Simulation summary

DFT-PBEsol run on CHfNTi in R-3m, -1% uniaxial strain along [11-20] finished: a-axis length = 3.126 angstrom, c-axis length = 30.52 angstrom, D_calc = 9.795 g/cm^3, average nearest-neighbor distance = 2.177 angstrom, smallest first-neighbour distance of carbon = 2.176 angstrom, longest C bond length in the first coordination shell = 2.228 angstrom
DFT-PBEsol run on ordered PbS0.75Se0.25 in I4/mmm finished: D_calc = 7.913 g/cm^3, average nearest-neighbor distance = 2.956 angstrom, a-axis length = 5.950 angstrom, c-axis length = 23.80 angstrom
DFT-PBEsol run on Si4WZr in C2/m, on the lattice of NbWSi4 finished: electronic density of states near the Fermi level (within about 0.2 eV) = 0.319 states/eV per atom
DFT (LDA) run on NiP4Si3 in I-42m, +4.5% uniaxial strain along [110] finished: a-axis length = 5.251 angstrom, c-axis length = 10.09 angstrom, D_calc = 3.189 g/cm^3, average nearest-neighbor distance = 2.188 angstrom, smallest first-neighbour distance of nickel = 2.139 angstrom, longest Ni bond length in the first coordination shell = 2.150 angstrom; vs experimental value: unstrained NiP4Si3 (tetragonal famatinite type, I-42m): a = 5.155, c = 10.345 Å (300 K, powder XRD)
DFT-HSE06 run on Zr3TiO8 in I-42m, +2% biaxial strain in the (001) plane finished: theoretical band gap = 4.88 eV
PET-MAD-S 1.6 (machine-learned potential) run on ordered In0.4Ga0.6N in R3m, +1.5% shear strain between [1-100] and [11-20] finished: E_strain = 0.832 meV/atom, shear stress τ = 1.354 GPa
DFT-HSE06 run on O5Se2Ti2Y2 in I4/mmm, at 4 GPa finished: theoretical band gap = 1.20 eV
DFT (LDA) run on ordered Mg0.25Cd0.5Zn0.25O in P3m1 finished: theoretical minimum direct band gap = 0.287 eV
SevenNet-l3i5 (machine-learned potential) run on CoFeMnPd in Pmmm (remark: doubtful: it relaxed to a cell whose proportions differ from the given one's by over 8%) finished: shear modulus (VRH average) = 42.35 GPa, Hill Young's modulus EH = 117.0 GPa, polycrystalline Poisson's ratio ν (Hill average) = 0.381, longitudinal wave velocity of the polycrystalline aggregate = 5.054 km/s, polycrystalline transverse sound velocity = 2.216 km/s, θD from elastic constants = 314.4 K
PET-OMAD-S (machine-learned potential) run on ordered In0.4Ga0.6Sb0.4As0.6 in Imm2 finished: lowest optical phonon frequency at Γ (imaginary shown as negative) = 33.65 1/cm
DFT-PBE run on HNiTa in Amm2 finished: E_form = -0.02 eV atom⁻¹
PET-OMAD-S (machine-learned potential) run on ordered Sn0.5Si4.5C in P3, -1% biaxial strain in the (0001) plane finished: E_strain = 2.814 meV/atom, mean in-plane normal stress in the tension-positive convention = -2.663 GPa
MACE-MPA-0 (machine-learned potential) run on Ga2NP in P-4m2 finished: shear modulus (VRH average) = 35.56 GPa, Hill Young's modulus EH = 92.92 GPa, elastic constant C11 = 132.7 GPa, elastic constant C12 = 39.08 GPa, elastic constant C13 = 64.39 GPa, elastic constant C33 = 120.1 GPa
PET-OMat-S (machine-learned potential) run on Co6Ru in Cmcm finished: average volume per atom = 12.0 Å³/atom
DFT-PBEsol run on F3Fe2O in Cmcm (remark: not the ground state; doubtful: it includes the strain energy of another functional's geometry) finished: relative energy vs. the Amm2 polymorph = 1.47 meV/atom
DFT-PBEsol run on I3Rb in I4/mmm (remark: without LO-TO splitting) finished: maximum zone-center phonon frequency (no LO-TO splitting) = 131 1/cm